DFT results

When Ce3Sn (space group Pm-3m) (keeping the La3Sn lattice) is calculated with PBE, the DOS near EF (about ±0.2 eV) is 3.236 states/eV per atom, the mean Fermi speed is 1.233 10⁵ m/s, the spin polarization near the Fermi level is 51.74 % and the largest single-site spin moment (m_max) is 1.076 Bohr magnetons.
As measured, Sn (Fd-3m) has a C11 of 69 GPa (inelastic neutron scattering), a C12 of 29 GPa (diamond) and a C44 of 36.2 GPa (inelastic neutron scattering). As measured, Sn (I41/amd) has a Young's modulus of 50 GPa (293 K, annealed). As measured, Sn (body-centred tetragonal, I41/amd) has a shear modulus of 19 GPa. When alpha-tin is calculated with AM05, the DOS near EF (about ±0.2 eV) is 0.052 states/eV per atom, the polycrystalline shear modulus in the Voigt-Reuss-Hill approximation is 22.84 GPa, the isotropic Young's modulus in the Voigt–Reuss–Hill (VRH) scheme is 57.66 GPa, the elastic tensor component C11 is 62.40 GPa, the elastic tensor component C12 is 29.47 GPa and the elastic tensor component C44 is 28.43 GPa.